First-principles data

Q: What does PBEsol give for SiC (Ama2)?
A: The electronic DOS in a window of about ±0.2 eV centered on the Fermi energy is 0.190 states/eV per atom.

Q: What does PBEsol give for CaCoNiAs2 (I-4m2)?
A: The E_f is -0.66 eV/atom.

Q: What does r2SCAN give for Ti₃SiSe₈ (C2/m)?
A: The electronic DOS in a window of about ±0.4 eV centered on the Fermi energy is 0.280 states/eV per atom.

Q: What does PBEsol give for YLaCo2Si2 (P4mm)?
A: The lattice parameter along the a axis is 3.936 Å, the c-axis lattice parameter is 6.993 Å, the calculated density is 6.158 g/cm³, the mean NN distance is 2.512 Å, the shortest Y–X distance (X in the first shell) is 2.866 Å and the distance from Y to its farthest first-shell neighbor is 3.263 Å.

Task: estimate the PBEsol result for antiperovskite Fe₃PdN.
Answer: C44 88.96 GPa, largest local spin magnetic moment μ_spin 2.504 μ_B, Poisson's ratio from the Hill-averaged bulk and shear moduli 0.303, speed of sound (longitudinal, polycrystalline) 6.316 km/s, isotropic aggregate VS 3.359 km/s and θD from elastic constants 502.8 K

Q: What does PBE give for Sc2PbHfO6 (R-3) (at 3 GPa)?
A: The hole effective mass (harmonic mean over directions) is 2.611 mₑ.

Task: estimate the LDA result for cubic BaTiO₃.
Answer: V/N 12.3 Å³ per atom
When it is measured, the volume is 13.14 Å³/atom (298 K, diffraction).

Q: What does LDA give for VHI (P6₃/mmc)?
A: The magnetic moment per atom is 1.00 μB per atom.

Task: estimate the PET-OMat-S (machine-learned potential) result for ordered Hf₀.₅Ti₀.₅O₂ (C2/m) (biaxial ε∥ = +3%, (010) plane).
Answer: V/N 13.5 Å³ per atom

Task: estimate the r2SCAN result for rhombohedral BiAlO₃ (biaxial ε∥ = -1.5%, (0001) plane).
Answer: hole effective mass (harmonic mean over directions) 1.884 mₑ, total energy per atom referenced to zero strain 7.156 meV atom⁻¹ and avg. in-plane stress (+ = tension) -6.689 GPa

Task: estimate the PBE result for ScIn₂GaO₆ (R3).
Answer: me* 0.28 mₑ

Task: estimate the PBE result for BiSbO₂S₂ (Cmmm).
Answer: calculated bandgap energy 0.00 eV

Task: estimate the PBEsol result for MgHfTiO₅ (Amm2) (under uniaxial strain of -1.2% in the [001] direction) (remark: doubtful).
Answer: me* 3.01 mₑ

Q: What does LDA give for Ga₃Al₃NSb₅ (P3m1)?
A: The electronic DOS in a window of about ±0.4 eV centered on the Fermi energy is 0.158 states/eV per atom.

Task: estimate the LDA result for As2P5I3 (Cm) (at 8 GPa).
Answer: V/N 20.5 Å³ per atom

Q: What does rigid-ion Morse (force field) give for MgZn2O3 (Imm2)?
A: The configurational energy relative to the ordered C2 structure containing 56% unlike pairs is -0.250 meV atom⁻¹.

Task: estimate the PET-OMAD-S (machine-learned potential) result for YAg2 (I4/mmm).
Answer: V/N 20.5 Å³ per atom

Task: estimate the PBE result for MoGe₃ (Pm3̄n).
Answer: calculated bandgap energy 0.00 eV

Task: estimate the HSE06@PBE result for Os₂P₂NCl (Pc).
Answer: calculated bandgap energy 0.83 eV

Task: estimate the PBE+D3(BJ) result for AuGaSTe (R3m) (at p = 1.5 GPa).
Answer: V/N 24.8 Å³ per atom

Task: estimate the PBE+D3(BJ) result for AuSbS2 (P4mm).
Answer: lattice parameter along the a axis 4.888 Å, c-axis lattice parameter 3.604 Å, calculated density 7.383 g/cm³, mean NN distance 2.512 Å, shortest Sb–X distance (X in the first shell) 2.694 Å and distance from Sb to its farthest first-shell neighbor 2.694 Å

Task: estimate the PBEsol result for galena (PbS) (Fm-3m) (started as R3m).
Answer: V/N 25.7 Å³ per atom
When PbS (Fm-3m) is measured, the volume is 26.06 Å³/atom (250 K, diffraction).

Task: estimate the r2SCAN+D3(BJ) result for HfZr2SnSe8 (Cm).
Answer: V/N 25.8 Å³ per atom

Task: estimate the MACE-MPA-0 (machine-learned potential) result for LaPtNiSi₂ (I4mm).
Answer: V/N 17.7 Å³ per atom

Q: What does rigid-ion Morse (force field) give for GeSiO4 (C2) (+0.75% biaxial strain in the (001) plane)?
A: The total energy per atom referenced to zero strain is 0.712 meV atom⁻¹ and the avg. in-plane stress (+ = tension) is 0.840 GPa.

Q: What does r2SCAN give for TiCoNi2Al2 (Amm2) (at 4 GPa)?
A: The electronic DOS in a window of about ±0.2 eV centered on the Fermi energy is 0.593 states/eV per atom.

Q: What does SCAN give for La₂FeAlO₆ (P4/mmm)?
A: The electronic DOS in a window of about ±0.2 eV centered on the Fermi energy is 0.131 states/eV per atom, the spin polarisation near the Fermi level is -30.28 % and the largest local spin magnetic moment μ_spin is 3.806 μ_B.

Q: What does TPSS give for ordered Hf₀.₂₅Ti₀.₇₅O₂ (C2/m) ([100], [010] shear strain component = +2.25%)?
A: The calculated smallest direct gap is 2.063 eV.

Task: estimate the PET-OMat-S (machine-learned potential) result for Mn₃Fe₈Co (R32).
Answer: V/N 10.3 Å³ per atom

Task: estimate the PBEsol result for Si (at p = 8 GPa).
Answer: calculated bandgap energy 0.33 eV
In experiments on Si (Fd-3m) at ambient pressure, the band gap is 1.1 eV (bulk).

Task: estimate the PBEsol result for CuPt-ordered GaAlAs2 (R3m) (-4.5% uniaxial strain along [0001]).
Answer: V/N 22.4 Å³ per atom

Task: estimate the EAM (force field) result for TaW (Cmmm) (-2.25% [001] uniaxial strain, lateral dimensions fixed).
Answer: total energy per atom referenced to zero strain 11.03 meV atom⁻¹ and uniaxial stress σ (positive in tension) -9.570 GPa